Formula	Symmetry	System	Theory	Remark	Atomic volume [Å³/atom]	experimental value
SnSSe	Ima2, #46	-	optB88-vdW	-	31.2	-
Co-Al compound Co₅Al₆	Immm, #71	-	HSE06	-	12.0	-
Cr₂GaC MAX phase	P6₃/mmc, #194	biaxially strained by -3% in the (0001) plane	PET-MAD-S 1.6 (machine-learned potential)	-	10.4	-
SrB₂S₄	Cccm, #66	-	r2SCAN	-	19.6	SrB2S4 (R-3): volume = 21.93 Å³/atom (diffraction)
Ag₂CdZn₃Ga₂S₈	P1, #1	-	SevenNet-0 (machine-learned potential)	-	21.9	-
Fe5CoMn6	Immm	-	PBEsol	doubtful	10.3	-
Ta₄C₃P	R3̄m, #166	-	optPBE-vdW	-	12.6	-
SnPt3Te8	P2/m	-	PBEsol	doubtful: it relaxed to a cell whose proportions differ from the given one's by over 8%	25.7	-
C₂Sb₂O₆S₂	C2/c, #15	at 6 gigapascals	r2SCAN+D4+SOC	-	14.5	-
AgZnAsO₄	I4̄, #82	-	SevenNet-0 (machine-learned potential)	-	15.6	-
zinc copper gallium selenide Zn₂CuGaSe₄	Amm2, #38	-	r2SCAN	-	22.5	-
Ti₄GeSSe₉	Cm, #8	-	r2SCAN+D3(BJ)	-	21.9	-
AgAlGeS₄	P1, #1	-	r2SCAN	-	22.6	-
V2WS4Te2	P3m1	-	rev-vdW-DF2	-	20.1	-
Lu2S2Te	P-3m1	-	PBEsol	-	24.4	-
ZnSiBiSb	I2₁2₁2₁, #24	-	HSE06	-	28.9	-